ScCr2Al4 (I4/mmm) was studied in r²SCAN, where its ε1 at 633 nm equals 8.2 and its absorptive part ε2 of the complex permittivity for 633 nm light equals 24.

Within r2SCAN+U+rVV10, Pu₂VCl₈ (No. 12) is found to have an occupied Cl 3p band center relative to the valence band maximum of -3.81 eV.

Within r²SCAN, Ca₂RhIrN₂ (No. 47) is found to have a ρλ along the worst axis of 34.1 ×10⁻¹⁶ Ω m².

Within r2SCAN+U, CeNbO4 (I41/a) is found to have a 2p orbital population per O atom (occupied states) of 4.8 and an occupied O 2p band center relative to the valence band maximum of -4.78 eV.

Within r2SCAN+rVV10, Sr₂AuAs₂ (No. 12) is found to have a CIE L* of 69, a CIELAB a* (+ red, − green) of 0.00, a CIELAB b* of -3 and a CIE 1976 a,b chroma of 3.

Within HSE, SrAuSb (No. 109) is found to have a calculated SOC-corrected band gap of 0.00 eV.

In experiments on PdBi (Cmc21), the volume is 20.90 Å³/atom (diffraction). Within r²SCAN, PdBi (No. 36) is found to have a volume of 21.4 Å^3/atom.

Sc₂Ru₃Al (No. 65) was studied in r²SCAN, where its λ_dip (reflectance) equals 560 nm and its minimum reflectance of the dip equals 33 %.